Computed values

r2SCAN meta-GGA predicts that monoclinic NbTa₂CN₂ (Cm) has an atomic volume of 11.0 Å^3/atom. DFT-LDA predicts that cubic nickel monoaluminide (P2₁3) has an atomic volume of 11.7 Å^3/atom. As measured, NiAl (Pm-3m) has a volume of 11.96 Å³/atom (diffraction). DFT (PBEsol) gives TiRh (Cmcm) an atomic volume of 14.4 Å^3/atom. In experiments on TiRh (P4/mmm), the volume is 14.95 Å³/atom (diffraction). r2SCAN meta-GGA gives rhombohedral ordered InP₀.₅As₀.₅ (R3m) (+3% biaxial strain in the (0001) plane) an atomic volume of 28.3 Å^3/atom. r²SCAN+D3(BJ) predicts that InAlO3 (C2/m) has an atomic volume of 11.4 Å^3/atom. HSE12s predicts that rhombohedral FeV₃Ta₂ (R3̄m) has an atomic volume of 14.1 Å^3/atom. SevenNet-0 (machine-learned potential) predicts that cubic PbCoTi₂ (F4̄3m) has an atomic volume of 16.7 Å^3/atom. DFT (PBEsol) gives tetragonal ordered In₀.₄Al₀.₆As (I4̄m2) an atomic volume of 24.8 Å^3/atom. HSE06 hybrid DFT gives tetragonal AuLa₂LiO₂Te₂ (P4̄m2) (+0.75% biaxial strain in the (001) plane) an atomic volume of 21.8 Å^3/atom. rVV10 gives hexagonal MgSnSe₂ (P6₃mc) (-0.8% uniaxial strain along [1-100]) an atomic volume of 29.2 Å^3/atom. rVV10 gives monoclinic Ga₂AlInTeSe₃ (Cm) (+0.8% biaxial strain in the (100) plane) an atomic volume of 28.9 Å^3/atom. PET-MAD-S 1.6 (machine-learned potential) predicts that tetragonal SnAg₂MgSe₄ (P4̄2m) (-1.5% uniaxial strain along [001]) has an atomic volume of 27.3 Å^3/atom. r2SCAN meta-GGA gives hexagonal molybdenum phosphide (P6̄m2) an atomic volume of 14.4 Å^3/atom. In experiments on it, the volume is 14.35 Å³/atom (diffraction). LAK gives Hf4AlB2Te (P-6m2) an atomic volume of 18.7 Å^3/atom. MACE-MPA-0 (machine-learned potential) predicts that Z-phase CrTaN has an atomic volume of 11.2 Å^3/atom. r2SCAN meta-GGA gives rhombohedral RhMnF₆ (R3̄) (remark: not the ground state) an atomic volume of 12.0 Å^3/atom.